Relaxed structures from a DFT study of interstitial Pd in Ta3N5 (Cmcm)

They can include metastable forms and reference structures, such as a clean host or a free molecule. Learned potentials proposed many of the starting structures, and made any amorphous part.

A periodic cell (N100PdTa60), relaxed in r2SCAN with forces of up to 0.18 eV/Å left:
161
Lattice="5.8084 -5.1308 10.2984 5.8084 -5.1308 -10.2984 13.553 5.1308 0" pbc="T T T"
Ta 15.496 -1.379 -9.683
N 13.56 -1.979 -9.54
N 5.819 -4.655 -9.074
Ta 9.682 -3.112 -7.723
Ta 13.555 -3.117 -7.727
N 11.623 -2.437 -7.725
N 15.496 -2.434 -7.726
N 5.805 -4.648 -6.374
N 9.682 -4.638 -6.37
N 13.56 -4.646 -6.372
N 15.492 0.478 -6.377
N 9.683 -1.965 -5.91
N 13.556 -1.973 -5.913
N 17.422 -1.975 -5.906
N 21.288 -1.962 -5.887
Ta 9.682 -6.487 -5.756
Ta 7.746 -1.37 -5.768
Ta 11.619 -1.376 -5.767
Ta 15.489 -1.372 -5.766
Ta 19.351 -1.363 -5.757
Ta 5.81 -3.759 -4.532
Ta 9.682 -3.76 -4.527
Ta 13.556 -3.76 -4.528
Ta 17.427 -3.767 -4.529
Ta 15.488 1.368 -4.535
N 3.872 -3.158 -4.404
N 7.745 -3.159 -4.394
N 11.619 -3.16 -4.388
N 15.491 -3.162 -4.387
N 19.361 -3.163 -4.382
N 13.553 1.971 -4.401
N 9.684 -5.602 -3.905
N 13.565 -5.61 -3.918
N 7.749 -0.482 -3.926
N 11.62 -0.484 -3.925
N 15.486 -0.484 -3.925
N 19.355 -0.48 -3.917
N 11.622 -7.832 -2.573
Ta 13.562 -7.153 -2.574
Ta 9.688 -7.147 -2.57
N 5.811 -2.704 -2.584
N 9.677 -2.7 -2.575
N 13.551 -2.701 -2.573
N 17.424 -2.715 -2.572
N 21.3 -2.7 -2.57
Ta 3.875 -2.013 -2.602
Ta 7.743 -2.021 -2.578
Ta 11.617 -2.021 -2.575
Ta 15.493 -2.019 -2.575
Ta 19.362 -2.019 -2.572
N 11.621 2.42 -2.578
N 15.484 2.424 -2.588
Ta 13.562 3.106 -2.579
N 9.682 -5.618 -1.218
N 13.549 -5.622 -1.225
N 17.433 -5.629 -1.23
N 21.314 -5.625 -1.23
N 3.874 -0.471 -1.237
N 7.744 -0.488 -1.227
N 11.622 -0.487 -1.226
N 15.52 -0.493 -1.225
N 19.336 -0.493 -1.222
N 9.691 -8.299 -0.766
N 13.558 -8.294 -0.763
N 7.735 -3.165 -0.767
N 11.607 -3.167 -0.767
N 15.48 -3.174 -0.762
N 19.373 -3.175 -0.761
N 3.872 -3.111 -0.828
N 9.688 1.961 -0.763
N 13.563 1.966 -0.767
Ta 11.625 -8.9 -0.618
Ta 5.792 -3.768 -0.617
Ta 9.669 -3.765 -0.62
Ta 13.538 -3.773 -0.624
Ta 17.426 -3.778 -0.625
Ta 21.313 -3.776 -0.623
Ta 7.75 1.363 -0.619
Ta 11.628 1.364 -0.619
Ta 15.505 1.362 -0.617
Ta 9.692 -6.503 0.621
Ta 13.559 -6.506 0.619
Ta 17.431 -6.51 0.615
Ta 3.873 -1.356 0.611
Ta 7.738 -1.375 0.612
Ta 11.609 -1.373 0.615
Ta 15.465 -1.421 0.605
Ta 19.39 -1.421 0.606
Ta 13.561 3.755 0.612
N 17.427 -2.036 0.744
N 11.622 -7.108 0.761
N 15.493 -7.101 0.759
N 5.798 -1.988 0.763
N 9.674 -1.973 0.755
N 13.535 -1.993 0.753
N 21.319 -1.996 0.755
N 15.5 3.143 0.763
N 11.626 3.154 0.757
N 13.545 -4.655 1.224
N 17.427 -4.67 1.228
N 21.304 -4.66 1.222
N 9.676 -4.649 1.225
N 3.873 0.486 1.224
N 7.739 0.475 1.225
N 11.619 0.478 1.225
N 5.995 -4.668 1.254
N 15.305 0.461 1.253
Pd 17.427 0.395 1.375
Ta 11.62 -8.249 2.574
N 9.687 -7.568 2.575
N 13.557 -7.564 2.574
Ta 5.819 -3.071 2.613
Ta 9.678 -3.11 2.571
Ta 13.545 -3.122 2.573
Ta 17.424 -3.135 2.569
Ta 21.303 -3.124 2.574
N 7.752 -2.406 2.58
N 11.615 -2.431 2.572
N 15.489 -2.444 2.566
N 19.366 -2.446 2.567
N 3.874 -2.319 2.616
Ta 11.617 2.017 2.573
Ta 15.476 2.059 2.613
N 13.549 2.723 2.581
N 17.43 -4.655 3.924
N 5.79 -4.634 3.93
N 9.68 -4.643 3.915
N 13.552 -4.65 3.921
N 11.623 0.483 3.923
N 15.511 0.496 3.932
N 11.618 -7.098 4.383
N 5.82 -1.96 4.41
N 9.689 -1.968 4.389
N 13.56 -1.968 4.38
N 17.427 -1.972 4.378
N 21.295 -1.966 4.378
Ta 9.68 -6.495 4.518
Ta 7.758 -1.361 4.54
Ta 11.624 -1.368 4.529
Ta 15.496 -1.366 4.528
Ta 19.359 -1.365 4.526
Ta 5.812 -3.76 5.781
Ta 9.686 -3.754 5.76
Ta 13.559 -3.763 5.764
Ta 17.429 -3.766 5.764
Ta 15.492 1.369 5.783
N 3.875 -3.154 5.916
N 7.75 -3.16 5.911
N 11.625 -3.162 5.904
N 15.495 -3.16 5.901
N 9.682 -5.605 6.358
N 11.623 -0.487 6.372
N 15.489 -0.488 6.372
N 19.367 -0.486 6.37
N 9.687 -2.7 7.72
N 13.56 -2.71 7.721
Ta 11.627 -2.027 7.721
Ta 15.499 -2.029 7.721
N 19.371 -0.488 9.07
N 11.624 -3.171 9.533
Ta 9.686 -3.763 9.675

A periodic cell (N100PdTa60, charge +1, atomic moments summing to 0.9 μB), relaxed in r2SCAN with forces of up to 0.24 eV/Å left:
161
Lattice="5.8084 -5.1308 10.2984 5.8084 -5.1308 -10.2984 13.553 5.1308 0" pbc="T T T"
Ta 15.492 -1.372 -9.681
N 13.552 -1.963 -9.537
N 5.816 -4.651 -9.072
Ta 9.68 -3.115 -7.724
Ta 13.548 -3.11 -7.724
N 11.618 -2.415 -7.727
N 15.485 -2.425 -7.724
N 9.685 -4.654 -6.377
N 5.801 -4.646 -6.37
N 13.56 -4.64 -6.372
N 15.495 0.481 -6.371
N 9.684 -1.978 -5.909
N 13.551 -1.968 -5.908
N 17.417 -1.97 -5.903
N 21.29 -1.955 -5.904
Ta 9.682 -6.496 -5.75
Ta 7.747 -1.371 -5.767
Ta 11.617 -1.368 -5.764
Ta 15.484 -1.37 -5.763
Ta 19.342 -1.359 -5.755
Ta 5.813 -3.755 -4.53
Ta 9.685 -3.759 -4.532
Ta 13.556 -3.756 -4.526
Ta 17.427 -3.76 -4.532
Ta 15.491 1.372 -4.532
N 3.875 -3.156 -4.389
N 7.749 -3.16 -4.389
N 11.62 -3.157 -4.388
N 15.492 -3.157 -4.383
N 19.361 -3.156 -4.382
N 13.556 1.975 -4.395
N 9.685 -5.618 -3.925
N 13.567 -5.607 -3.916
N 7.756 -0.482 -3.924
N 11.62 -0.479 -3.925
N 15.485 -0.478 -3.921
N 19.358 -0.476 -3.916
N 11.625 -7.835 -2.574
Ta 9.691 -7.155 -2.569
Ta 13.565 -7.152 -2.573
N 5.816 -2.702 -2.572
N 9.682 -2.703 -2.58
N 13.555 -2.7 -2.57
N 17.428 -2.697 -2.568
N 21.302 -2.704 -2.571
Ta 3.879 -2.012 -2.59
Ta 7.754 -2.012 -2.578
Ta 11.621 -2.016 -2.574
Ta 15.492 -2.011 -2.579
Ta 19.367 -2.012 -2.578
N 11.62 2.426 -2.578
N 15.489 2.426 -2.572
Ta 13.557 3.113 -2.577
N 9.689 -5.619 -1.226
N 13.556 -5.62 -1.225
N 17.43 -5.603 -1.237
N 21.307 -5.62 -1.23
N 3.884 -0.477 -1.224
N 7.739 -0.478 -1.226
N 11.612 -0.483 -1.226
N 15.491 -0.481 -1.228
N 19.369 -0.482 -1.227
N 9.694 -8.302 -0.766
N 13.563 -8.293 -0.761
N 7.746 -3.157 -0.765
N 11.611 -3.168 -0.77
N 3.874 -3.141 -0.791
N 9.679 1.968 -0.763
N 13.553 1.97 -0.765
N 15.488 -3.155 -0.746
N 19.369 -3.156 -0.746
Ta 11.629 -8.899 -0.617
Ta 5.819 -3.758 -0.634
Ta 9.679 -3.766 -0.622
Ta 13.539 -3.772 -0.624
Ta 17.427 -3.778 -0.642
Ta 21.318 -3.774 -0.623
Ta 7.744 1.374 -0.618
Ta 11.614 1.369 -0.618
Ta 15.482 1.373 -0.633
Ta 9.704 -6.5 0.62
Ta 13.561 -6.502 0.621
Ta 17.429 -6.485 0.627
Ta 3.874 -1.363 0.606
Ta 7.741 -1.362 0.615
Ta 11.597 -1.367 0.616
Ta 15.431 -1.42 0.595
Ta 19.424 -1.42 0.595
Ta 13.554 3.762 0.616
N 11.628 -7.109 0.761
N 15.497 -7.099 0.764
N 5.806 -1.984 0.772
N 9.674 -1.973 0.753
N 13.518 -1.994 0.755
N 21.337 -1.995 0.757
N 17.428 -1.876 0.788
N 15.494 3.146 0.772
N 11.618 3.157 0.755
N 13.547 -4.653 1.224
N 21.307 -4.654 1.223
N 9.689 -4.649 1.223
N 17.426 -4.613 1.208
N 3.879 0.479 1.226
N 7.736 0.488 1.227
N 11.605 0.483 1.226
N 6.002 -4.664 1.253
N 15.297 0.466 1.253
Pd 17.426 0.335 1.443
Ta 11.62 -8.247 2.577
N 9.691 -7.562 2.58
N 13.558 -7.563 2.576
Ta 5.859 -3.078 2.621
Ta 9.689 -3.114 2.574
Ta 13.542 -3.124 2.58
Ta 17.424 -3.111 2.598
Ta 21.309 -3.124 2.581
N 3.873 -2.5 2.575
N 7.772 -2.397 2.583
N 11.613 -2.427 2.578
N 15.48 -2.443 2.566
N 19.374 -2.442 2.568
Ta 11.6 2.019 2.573
Ta 15.437 2.053 2.62
N 13.524 2.73 2.583
N 13.55 -4.651 3.925
N 5.818 -4.639 3.932
N 9.684 -4.644 3.922
N 17.424 -4.646 3.921
N 11.617 0.487 3.926
N 15.485 0.492 3.932
N 11.622 -7.1 4.39
N 5.818 -1.954 4.394
N 9.689 -1.969 4.397
N 13.554 -1.971 4.387
N 17.427 -1.962 4.387
N 21.303 -1.968 4.387
Ta 9.686 -6.495 4.525
Ta 7.765 -1.353 4.543
Ta 11.62 -1.365 4.531
Ta 15.483 -1.365 4.532
Ta 19.37 -1.366 4.53
Ta 5.816 -3.761 5.781
Ta 9.686 -3.758 5.765
Ta 13.559 -3.762 5.767
Ta 17.429 -3.758 5.771
Ta 15.49 1.368 5.782
N 3.875 -3.162 5.911
N 7.752 -3.156 5.911
N 11.623 -3.16 5.91
N 15.493 -3.156 5.904
N 9.687 -5.61 6.372
N 11.622 -0.48 6.375
N 15.483 -0.484 6.375
N 19.37 -0.483 6.374
N 9.689 -2.703 7.724
N 13.557 -2.705 7.722
Ta 11.626 -2.02 7.713
Ta 15.494 -2.023 7.723
N 19.371 -0.487 9.072
N 11.621 -3.133 9.544
Ta 9.689 -3.754 9.68

A periodic cell (N100PdTa60, charge +3, atomic moments summing to 0.8 μB), relaxed in r2SCAN:
161
Lattice="5.8084 -5.1308 10.2984 5.8084 -5.1308 -10.2984 13.553 5.1308 0" pbc="T T T"
Ta 15.462 -1.365 -9.671
N 13.545 -1.974 -9.535
N 5.926 -4.644 -9.057
Pd 7.167 -5.661 -7.724
Ta 9.686 -3.076 -7.723
Ta 13.542 -3.123 -7.724
N 11.612 -2.422 -7.723
N 15.482 -2.443 -7.723
N 13.549 -4.651 -6.375
N 5.928 -4.644 -6.389
N 9.675 -4.629 -6.383
N 15.485 0.483 -6.379
N 21.289 -1.821 -6.045
N 9.678 -1.965 -5.899
N 13.545 -1.974 -5.912
N 17.409 -1.954 -5.925
Ta 9.725 -6.477 -5.766
Ta 7.751 -1.354 -5.757
Ta 11.615 -1.365 -5.764
Ta 15.461 -1.365 -5.775
Ta 19.283 -1.423 -5.622
Ta 13.548 -3.77 -4.535
Ta 17.415 -3.787 -4.52
Ta 5.815 -3.723 -4.486
Ta 9.684 -3.745 -4.521
Ta 15.495 1.364 -4.541
N 3.872 -3.162 -4.394
N 7.749 -3.157 -4.379
N 11.618 -3.16 -4.389
N 15.495 -3.174 -4.401
N 19.385 -3.131 -4.404
N 13.552 1.968 -4.394
N 9.707 -5.61 -3.932
N 13.557 -5.617 -3.925
N 7.749 -0.476 -3.917
N 11.616 -0.482 -3.923
N 15.48 -0.491 -3.933
N 19.269 -0.463 -3.894
N 11.609 -7.849 -2.565
Ta 9.669 -7.135 -2.573
Ta 13.564 -7.143 -2.583
N 5.8 -2.719 -2.584
N 9.682 -2.697 -2.573
N 13.558 -2.708 -2.582
N 17.432 -2.718 -2.581
N 21.296 -2.695 -2.568
Ta 3.861 -2.004 -2.575
Ta 7.756 -2.013 -2.565
Ta 11.627 -2.022 -2.581
Ta 15.493 -2.038 -2.605
N 11.624 2.413 -2.567
N 15.487 2.435 -2.581
Ta 13.547 3.113 -2.627
Ta 19.356 -2.018 -2.522
N 15.502 -0.491 -1.26
N 9.671 -5.612 -1.229
N 13.558 -5.607 -1.231
N 17.424 -5.613 -1.225
N 21.29 -5.621 -1.216
N 3.901 -0.479 -1.216
N 7.75 -0.487 -1.223
N 11.637 -0.486 -1.233
N 19.36 -0.483 -1.219
N 9.68 -8.293 -0.755
N 13.556 -8.288 -0.769
N 7.739 -3.165 -0.763
N 11.619 -3.156 -0.764
N 19.36 -3.163 -0.754
N 15.491 -3.134 -0.76
Ta 11.623 -8.854 -0.663
N 3.852 -3.14 -0.733
Ta 15.505 1.309 -0.678
N 9.685 1.957 -0.748
N 13.576 1.999 -0.744
Ta 5.809 -3.76 -0.606
Ta 9.68 -3.757 -0.62
Ta 13.549 -3.757 -0.626
Ta 17.423 -3.766 -0.616
Ta 21.302 -3.767 -0.608
Ta 11.605 1.344 -0.629
Ta 7.738 1.361 -0.614
Ta 13.475 3.708 0.473
Ta 9.663 -6.491 0.614
Ta 13.56 -6.485 0.609
Ta 17.424 -6.495 0.617
Ta 7.758 -1.37 0.624
Ta 11.62 -1.38 0.621
Ta 15.492 -1.408 0.617
Ta 19.36 -1.375 0.631
Ta 3.916 -1.346 0.618
N 11.611 -7.11 0.75
N 15.487 -7.096 0.75
N 5.823 -1.973 0.764
N 9.687 -1.977 0.756
N 13.556 -1.972 0.758
N 17.427 -1.976 0.762
N 21.294 -1.976 0.76
N 11.601 3.176 0.776
N 15.48 3.312 0.898
N 5.818 -4.653 1.222
N 9.68 -4.647 1.223
N 13.551 -4.642 1.223
N 17.417 -4.647 1.226
N 21.291 -4.648 1.23
N 3.865 0.501 1.234
N 7.74 0.48 1.226
N 11.609 0.482 1.216
N 15.507 0.482 1.171
Ta 11.615 -8.146 2.575
N 9.674 -7.541 2.575
N 13.556 -7.504 2.575
Ta 5.831 -3.135 2.575
Ta 9.682 -3.116 2.575
Ta 13.546 -3.115 2.575
Ta 17.425 -3.118 2.575
Ta 21.293 -3.109 2.575
N 3.903 -2.495 2.575
N 7.76 -2.425 2.575
N 11.621 -2.421 2.575
N 15.489 -2.408 2.575
N 19.36 -2.43 2.575
Ta 15.567 1.9 2.575
Ta 11.598 1.995 2.575
N 13.57 2.565 2.576
N 5.819 -4.653 3.928
N 9.68 -4.647 3.927
N 13.551 -4.642 3.927
N 17.418 -4.647 3.925
N 11.609 0.481 3.934
N 15.506 0.481 3.978
N 11.61 -7.109 4.4
N 5.823 -1.973 4.386
N 9.687 -1.977 4.394
N 13.556 -1.972 4.392
N 17.427 -1.976 4.387
N 21.294 -1.976 4.39
Ta 9.663 -6.491 4.537
Ta 7.757 -1.37 4.527
Ta 11.619 -1.38 4.53
Ta 15.491 -1.408 4.535
Ta 19.359 -1.375 4.52
Ta 5.81 -3.761 5.756
Ta 9.681 -3.757 5.769
Ta 13.549 -3.757 5.776
Ta 17.424 -3.766 5.766
Ta 15.506 1.31 5.826
N 7.739 -3.165 5.913
N 11.619 -3.156 5.915
N 3.853 -3.142 5.885
N 15.491 -3.134 5.911
N 9.67 -5.612 6.38
N 11.636 -0.486 6.383
N 15.502 -0.49 6.41
N 19.359 -0.483 6.369
N 9.681 -2.698 7.724
N 13.558 -2.708 7.732
Ta 11.626 -2.022 7.732
Ta 15.493 -2.037 7.755
N 19.27 -0.463 9.044
N 11.618 -3.16 9.539
Ta 9.684 -3.745 9.671

A periodic cell (N100PdTa60), relaxed in r2SCAN with forces of up to 0.22 eV/Å left:
161
Lattice="5.8084 -5.1308 10.2984 5.8084 -5.1308 -10.2984 13.553 5.1308 0" pbc="T T T"
Ta 15.498 -1.376 -9.68
N 13.56 -1.971 -9.538
N 5.824 -4.653 -9.072
Ta 9.683 -3.104 -7.719
Ta 13.555 -3.111 -7.724
N 11.624 -2.425 -7.723
N 15.498 -2.431 -7.725
N 5.81 -4.646 -6.372
N 9.683 -4.626 -6.366
N 13.556 -4.641 -6.371
N 15.496 0.481 -6.374
N 9.684 -1.955 -5.906
N 13.558 -1.968 -5.91
N 17.426 -1.971 -5.906
N 21.292 -1.964 -5.886
Ta 9.682 -6.479 -5.755
Ta 7.746 -1.366 -5.764
Ta 11.621 -1.369 -5.765
Ta 15.493 -1.37 -5.766
Ta 19.359 -1.363 -5.76
Ta 5.81 -3.757 -4.529
Ta 9.681 -3.755 -4.524
Ta 13.554 -3.757 -4.527
Ta 17.429 -3.761 -4.529
Ta 15.49 1.371 -4.532
N 3.873 -3.155 -4.401
N 7.745 -3.154 -4.391
N 11.619 -3.153 -4.387
N 15.492 -3.158 -4.385
N 19.364 -3.161 -4.38
N 13.555 1.974 -4.398
N 9.684 -5.594 -3.898
N 13.56 -5.607 -3.918
N 7.747 -0.477 -3.923
N 11.622 -0.478 -3.923
N 15.488 -0.482 -3.923
N 19.36 -0.479 -3.917
N 11.623 -7.829 -2.57
Ta 9.691 -7.142 -2.568
Ta 13.562 -7.149 -2.574
N 5.81 -2.701 -2.582
N 9.675 -2.692 -2.572
N 13.55 -2.698 -2.57
N 17.425 -2.705 -2.569
N 21.302 -2.698 -2.567
Ta 3.876 -2.01 -2.597
Ta 7.741 -2.016 -2.574
Ta 11.615 -2.016 -2.573
Ta 15.492 -2.015 -2.575
Ta 19.366 -2.015 -2.573
N 11.622 2.424 -2.575
N 15.486 2.426 -2.585
Ta 13.565 3.109 -2.577
N 9.685 -5.614 -1.214
N 13.546 -5.618 -1.225
N 17.434 -5.616 -1.23
N 21.317 -5.623 -1.228
N 3.877 -0.464 -1.238
N 7.738 -0.482 -1.223
N 11.618 -0.483 -1.224
N 15.509 -0.489 -1.223
N 19.349 -0.489 -1.221
N 9.696 -8.297 -0.764
N 13.56 -8.289 -0.761
N 7.732 -3.161 -0.764
N 11.603 -3.163 -0.765
N 15.479 -3.17 -0.756
N 19.376 -3.171 -0.756
N 3.872 -3.11 -0.824
N 9.688 1.965 -0.761
N 13.564 1.968 -0.764
Ta 11.629 -8.899 -0.617
Ta 5.79 -3.765 -0.61
Ta 9.665 -3.762 -0.617
Ta 13.531 -3.771 -0.623
Ta 17.427 -3.772 -0.629
Ta 21.32 -3.775 -0.623
Ta 7.749 1.369 -0.616
Ta 11.628 1.368 -0.617
Ta 15.506 1.365 -0.61
Ta 9.699 -6.499 0.625
Ta 13.561 -6.502 0.621
Ta 17.432 -6.501 0.619
Ta 7.733 -1.371 0.618
Ta 11.6 -1.368 0.619
Ta 15.447 -1.429 0.597
Ta 19.407 -1.428 0.599
Ta 3.873 -1.347 0.617
Ta 13.564 3.756 0.617
N 17.427 -1.986 0.749
N 11.625 -7.106 0.764
N 15.496 -7.09 0.761
N 5.795 -1.987 0.758
N 9.668 -1.968 0.757
N 13.522 -1.992 0.756
N 21.331 -1.996 0.758
N 15.504 3.143 0.758
N 11.628 3.158 0.759
N 13.541 -4.652 1.225
N 21.308 -4.657 1.224
N 9.676 -4.646 1.228
N 17.43 -4.648 1.22
N 3.876 0.498 1.225
N 7.734 0.482 1.227
N 11.617 0.483 1.228
N 5.997 -4.666 1.257
N 15.297 0.464 1.256
Pd 17.423 0.284 1.396
Ta 11.622 -8.247 2.578
N 9.691 -7.565 2.579
N 13.559 -7.558 2.577
Ta 5.799 -3.074 2.6
Ta 9.669 -3.106 2.575
Ta 13.539 -3.119 2.578
Ta 17.424 -3.124 2.579
Ta 21.306 -3.123 2.578
N 7.741 -2.406 2.58
N 11.609 -2.428 2.576
N 15.485 -2.446 2.565
N 19.37 -2.446 2.565
N 3.874 -2.269 2.619
Ta 11.624 2.021 2.575
Ta 15.496 2.055 2.6
N 13.558 2.723 2.581
N 5.777 -4.632 3.931
N 9.678 -4.64 3.917
N 13.548 -4.645 3.925
N 17.431 -4.647 3.923
N 11.623 0.487 3.925
N 15.525 0.498 3.933
N 11.619 -7.096 4.387
N 5.816 -1.962 4.412
N 9.683 -1.963 4.389
N 13.557 -1.962 4.382
N 17.427 -1.969 4.381
N 21.297 -1.963 4.381
Ta 9.682 -6.492 4.522
Ta 7.749 -1.359 4.538
Ta 11.62 -1.364 4.529
Ta 15.493 -1.361 4.53
Ta 19.362 -1.36 4.529
Ta 5.81 -3.756 5.78
Ta 9.684 -3.75 5.761
Ta 13.558 -3.759 5.766
Ta 17.43 -3.76 5.769
Ta 15.496 1.373 5.782
N 7.749 -3.157 5.912
N 11.623 -3.156 5.905
N 15.494 -3.157 5.903
N 3.876 -3.146 5.921
N 9.683 -5.601 6.36
N 11.622 -0.481 6.374
N 15.487 -0.486 6.373
N 19.37 -0.484 6.371
N 9.687 -2.693 7.721
N 13.559 -2.704 7.723
Ta 11.626 -2.02 7.72
Ta 15.499 -2.025 7.722
N 19.375 -0.487 9.072
N 11.625 -3.155 9.537
Ta 9.688 -3.757 9.675

A periodic cell (N50PdTa30), relaxed in r2SCAN with forces of up to 0.14 eV/Å left:
81
Lattice="0 -10.2616 0 0 0 10.2984 -9.6807 -5.1308 0" pbc="T T T"
Ta -7.745 -11.647 0.609
Ta -3.865 -11.645 0.611
Ta -9.668 -6.514 0.639
Ta -5.82 -6.514 0.636
Ta -1.949 -6.51 0.615
N -5.811 -12.239 0.744
N -7.747 -7.165 0.713
N -0.012 -7.107 0.747
N -3.885 -7.115 0.754
N -1.933 -1.977 0.761
N -7.749 -9.805 1.21
N -3.864 -9.795 1.22
N -0.02 -9.774 1.231
N -1.958 -4.66 1.22
N -5.812 -4.647 1.228
N -7.757 -12.642 2.572
Ta -7.755 -8.292 2.566
Ta -3.874 -8.271 2.569
Ta -0.013 -8.21 2.572
N -5.804 -7.637 2.568
N -1.948 -7.539 2.569
Pd -7.774 -5.381 2.6
Ta -5.826 -3.089 2.571
Ta -1.956 -3.131 2.569
N -0.011 -2.511 2.568
N -3.885 -2.438 2.571
N -7.738 -9.802 3.93
N -3.858 -9.794 3.923
N -0.042 -9.769 3.918
N -1.957 -4.659 3.924
N -5.774 -4.642 3.919
N -5.812 -12.237 4.395
N -7.749 -7.149 4.406
N -3.886 -7.119 4.383
N -0.014 -7.103 4.391
N -1.936 -1.979 4.376
Ta -7.748 -11.647 4.537
Ta -3.869 -11.643 4.534
Ta -9.674 -6.513 4.512
Ta -5.819 -6.511 4.512
Ta -1.953 -6.509 4.531
Ta -7.745 -8.916 5.774
Ta -3.878 -8.905 5.763
Ta -0.01 -8.902 5.776
Ta -5.807 -3.772 5.778
Ta -1.935 -3.773 5.762
N -7.745 -13.445 5.9
N -5.808 -8.308 5.912
N -1.942 -8.302 5.911
N -3.866 -3.17 5.912
N 0 -3.172 5.908
N -7.757 -10.764 6.382
N -3.877 -10.756 6.373
N -9.66 -5.63 6.359
N -5.831 -5.631 6.361
N -1.94 -5.621 6.374
N -5.804 -12.98 7.722
Ta -7.736 -12.302 7.721
Ta -3.853 -12.291 7.724
N -7.742 -7.852 7.719
N -3.87 -7.835 7.722
N 0.001 -7.848 7.721
Ta -9.668 -7.161 7.721
Ta -5.797 -7.162 7.723
Ta -1.93 -7.156 7.723
N -1.929 -2.703 7.722
N -7.745 -10.773 9.059
N -3.865 -10.757 9.067
N -9.668 -5.634 9.081
N -5.817 -5.632 9.08
N -1.936 -5.623 9.065
N -7.748 -13.451 9.539
N -5.808 -8.312 9.529
N -1.94 -8.302 9.534
N -3.869 -3.175 9.535
N 0 -3.178 9.532
Ta -7.749 -8.916 9.653
Ta -3.88 -8.904 9.675
Ta -0.009 -8.907 9.666
Ta -5.813 -3.773 9.659
Ta -1.937 -3.774 9.676

A periodic cell (N50PdTa30), relaxed in r2SCAN with forces of up to 0.26 eV/Å left:
81
Lattice="0 -10.2616 0 0 0 10.2984 -9.6807 -5.1308 0" pbc="T T T"
Ta -7.721 -11.62 0.603
Ta -3.852 -11.626 0.619
Ta -9.644 -6.5 0.614
Ta -5.779 -6.489 0.605
Ta -1.908 -6.476 0.612
N -9.66 -12.223 0.744
N -5.793 -12.223 0.748
N -7.714 -7.093 0.748
N -3.847 -7.09 0.745
N -1.912 -1.951 0.73
N -7.723 -9.771 1.212
N -3.826 -9.767 1.208
N -0.004 -9.768 1.205
N -5.784 -4.638 1.212
N -1.917 -4.633 1.216
Ta -9.669 -13.362 2.575
N -7.726 -12.692 2.558
Ta -7.725 -8.237 2.559
Ta -3.857 -8.231 2.568
N -5.785 -7.557 2.557
N -9.657 -7.545 2.555
N -1.915 -7.543 2.562
Ta -5.802 -3.104 2.56
Ta -1.922 -3.093 2.556
N -3.852 -2.414 2.557
N -9.658 -14.89 3.92
N -7.716 -9.769 3.902
N -3.848 -9.758 3.922
N -5.787 -4.636 3.906
N -1.901 -4.622 3.895
N -9.654 -12.209 4.366
N -5.787 -12.219 4.365
N -7.721 -7.09 4.367
N -3.854 -7.073 4.361
N -1.914 -1.945 4.369
Ta -7.721 -11.617 4.515
Ta -3.848 -11.615 4.506
Ta -9.651 -6.483 4.504
Ta -5.781 -6.488 4.515
Ta -1.913 -6.479 4.496
Ta -7.711 -8.881 5.747
Ta -5.791 -3.748 5.746
Ta -1.91 -3.744 5.745
Ta -9.668 -14.006 5.784
Ta -3.839 -8.877 5.778
N -1.911 -8.238 5.843
N -7.721 -13.409 5.895
N -9.649 -8.284 5.885
N -5.777 -8.274 5.888
N -3.848 -3.146 5.883
N -1.926 -5.588 6.341
N -7.7 -10.731 6.353
N -3.845 -10.741 6.367
N -9.65 -5.615 6.36
N -5.801 -5.596 6.354
N -5.78 -12.963 7.706
N -9.644 -12.874 7.692
Ta -7.706 -12.256 7.706
N -7.712 -7.852 7.704
N -3.858 -7.755 7.697
Ta -9.641 -7.178 7.712
Ta -5.783 -7.12 7.706
Ta -1.904 -7.102 7.698
N -1.907 -2.745 7.709
Ta -3.847 -2.039 7.711
Pd -1.881 -10.011 7.931
N -3.935 -10.752 9.062
N -7.702 -10.732 9.061
N -9.563 -5.625 9.053
N -5.804 -5.599 9.059
N -1.906 -5.595 9.066
N -7.723 -13.409 9.515
N -9.65 -8.287 9.532
N -5.782 -8.272 9.521
N -1.913 -8.263 9.517
N -3.85 -3.16 9.533
Ta -9.654 -14.011 9.682
Ta -7.714 -8.883 9.665
Ta -3.86 -8.876 9.674
Ta -5.794 -3.75 9.668
Ta -1.916 -3.749 9.662
